First-principles data

crystal & space group & case & method & remark & result & observed \\
\hline
CsCl-type CoAl & - & (110) facet, t_film = 6.0 Å & DFT (LDA) & - & work function 5.06 eV & - \\
TiTa2Nb2N5 & C2/m & - & DFT-PBEsol & - & shortest distance between two atoms 2.087 Å & - \\
CuPt-ordered In2PAs & - & - & DFT-PBEsol & - & volume 26.8 Å³ per atom & - \\
rhombohedral Mg2GeSiO6 & R3, #146 & neutral germanium vacancy (VGe), 40 atoms/cell & DFT-PBE & - & net spin moment of the cell 4 μB; largest spin moment on one atom 0.473 μB & - \\
ScAlN2 & I41/amd & - & PET-MAD-S 1.6 (machine-learned potential) & - & volume 9.9 Å³ per atom & - \\
trigonal InAl3N4 & P3m1, #156 & - & DFT-PBE & - & calculated widest gap near the Fermi level 1.333 eV; calculated gap between filled and empty levels 1.333 eV & - \\
quartz-type GeO2 & - & nitrogen incorporated on the oxygen sublattice (NO), with 16.7% nitrogen & DFT-HSE06 & doubtful & calculated widest gap near the Fermi level 2.967 eV & undoped GeO2 (hexagonal, quartz type, P3121): band gap = 6.6 eV \\
monoclinic SnGe2Si3N8 & Pm, #6 & - & DFT-PBEsol & - & calculated widest gap near the Fermi level 2.325 eV; calculated gap between filled and empty levels 2.325 eV & - \\
hexagonal Ba2Li2CS & P-6m2, #187 & (11-20) facet, t_film = 8.3 Å & MS2 & doubtful: it includes the strain energy of another functional's geometry & surface energy 0.48 J/m² & - \\
RhNiAs & P4/nmm & (100) surface, 3.6 Å film & DFT-PBEsol & - & surface energy 1.64 J/m² & - \\
Si3C2Ge & I-4m2 & (100) surface, 4.9 Å film & DFT-PBE & doubtful & density of states within about 0.2 eV of the Fermi level 0.336 states/eV per atom & - \\
tetragonal Li2AuNiO4 & I-4m2, #119 & (100) facet, t_film = 6.5 Å & DFT-r2SCAN & doubtful: it includes the strain energy of another functional's geometry & surface energy 0.49 J/m² & - \\
Y2ScInN4 & C2/m & neutral Cu interstitial, 32-atom cell, from the pure elements & DFT-r2SCAN & doubtful: it includes the strain energy of another functional's geometry & defect formation energy 4.48 eV & - \\
Ir2Pd2GeSi & P3m1 & (11-20) surface, 4.1 Å film & DFT-PBE & - & density of states within about 0.2 eV of the Fermi level 0.809 states/eV per atom & - \\
WMoSTe3 & P3m1 & In substituting for Mo, 1 in 4 & DFT-PBE & doubtful: the moment doesn't fit the electron count, so bands are partly filled on this k-mesh & net spin moment of the cell 0.778 μB; largest spin moment on one atom 0.158 μB & - \\
GeZrO4 & Cmmm & (100) surface, 9.8 Å film & DFT-PBE & - & electron affinity 6.90 eV & - \\
Ta2O5 & Cmmm & (010) surface, 6.5 Å film & RPBE & doubtful: it includes the strain energy of another functional's geometry & surface energy 0.35 J/m² & - \\
trigonal Al4PAs2Sb & P3m1, #156 & (11-20) facet, t_film = 6.1 Å & DFT-r2SCAN & - & calculated smallest direct gap 1.004 eV & - \\
ThRh3 & Pm-3m & - & DFT-r2SCAN & - & lattice constant a 4.103 Å & a = 4.139 Å (Cu3Au type) \\
monoclinic BiGaO3 & C2/m, #12 & (001) facet, t_film = 20.7 Å & HSE06@PBE & - & calculated band gap 2.99 eV & - \\
orthorhombic Cs2ZrPAs & Immm, #71 & - & SevenNet-l3i5 (machine-learned potential) & doubtful: it relaxed to a cell whose proportions differ from the given one's by over 8% & volume 44.3 Å³ per atom & - \\
tetragonal MgHg2ZnTe4 & I-4, #82 & - & DFT-PBE & - & energy of formation -0.43 eV per atom & - \\
L10 NiPt & P4/mmm & (110) surface, 5.8 Å film & DFT-PBE & - & mean distance to the nearest neighbour 2.598 Å; distance between the film's outermost nuclei 3.774 Å; shortest distance between two atoms 2.579 Å & - \\
tetragonal Cd3Hg2SeTe4 & I-4m2, #119 & (100) facet, t_film = 4.6 Å & WC & doubtful: it includes the strain energy of another functional's geometry & surface energy 0.27 J/m² & - \\
fergusonite YNbO4 & C2/c & (110) surface, 9.6 Å film & optB88-vdW & - & ionization potential 5.54 eV & - \\
alpha-CsCl & Pm-3m, #221 & (110) facet, t_film = 11.5 Å & DFT (LDA) & doubtful: it includes the strain energy of another functional's geometry & surface energy 0.27 J/m² & - \\
WMoTe4 & - & two-dimensional (2D) nanosheet & DFT-PBE & - & density of states within about 0.4 eV of the Fermi level 0.251 states/eV per atom & - \\
monoclinic OsRuAl4 & C2/m, #12 & (100) facet, t_film = 8.4 Å & DFT-PBEsol & - & mean distance to the nearest neighbour 2.579 Å; distance between the film's outermost nuclei 6.805 Å; shortest distance between two atoms 2.571 Å & - \\
orthorhombic BaSiN2 & Cmce, #64 & (001) facet, t_film = 11.5 Å & HSE06@PBE & - & calculated smallest direct gap 3.046 eV & bulk BaSiN2 (Cmce): optical gap = 4.1 eV (roughly, at an unstated temperature) \\
trigonal HfSnS2Se2 & P3m1, #156 & - & DFT-r2SCAN & - & calculated widest gap near the Fermi level 0.876 eV; calculated gap between filled and empty levels 0.876 eV & - \\
trigonal Cs3SnPb2Br9 & P-3m1, #164 & - & DFT-PBE & - & energy of formation -1.37 eV per atom & - \\
orthorhombic Sc4AlInN6 & Cmmm, #65 & (010) facet, t_film = 20.2 Å & DFT-PBEsol & doubtful: it includes the strain energy of another functional's geometry & surface energy 1.16 J/m² & - \\